Formula	Symmetry	System	expt.	Theory	Remark	Result
cubic BaTiO3	-	-	a = 3.98 Å (E2_1 (perovskite type))	r2SCAN+D4	-	cell parameter a 3.986 Å
Ruddlesden-Popper Sr2TiO4	-	-	-	r2SCAN+rVV10	the highest polar mode's	zone-centre transverse optical phonon frequency 558 cm^-1
hausmannite (Mn3O4)	-	-	-	r2SCAN+D3	D3 may have made this false; with HSE06's ε∞	NAC-corrected ω_max at Γ 712 cm^-1
YCl3	C2/m	-	a = 6.92, b = 11.94, c = 6.44 Å (diffraction, on the paper's own axes)	LAK	-	cell parameter a 6.965 Å; unit-cell edge length b 11.981 Å; c-axis lattice parameter 6.325 Å; crystallographic angle β 111.22 deg
olivine-type Cd2GeO4	Pnma	-	-	vdW-DF-cx	-	theoretical minimum direct energy gap 1.15 eV
Cr3Ir	Pm-3n	-	volume 12.71 Å³/atom (diffraction)	r2SCAN	-	average volume per atom 13.1 A^3/atom
MnWO4	P2/c	on the r2SCAN+U structure	-	r2SCANh	-	theoretical energy band gap 2.97 eV
LiGdF4	I41/a	-	-	r2SCANh	-	E_form -4.04 eV/atom
RuB2-type OsB2	-	-	volume 9.14 Å³/atom (diffraction)	vdW-DF-cx	-	average volume per atom 9.2 A^3/atom
Li2SO4·H2O	P21	-	-	B3LYP	-	ε_∞ 2.12
Co2Al5	P63/mmc	-	-	PBE	-	spin moment of cobalt 0.00 Bohr magnetons
LuNiC2	Amm2	-	LuNiC2 (monoclinic CDW superstructure, Cm): Debye temperature 500 K (single crystal, calorimetric, low temperature specific heat)	BEEF-vdW	-	compressional wave velocity v_p 5.57 km s⁻¹; v_T 3.23 km s⁻¹; T_Debye 465 K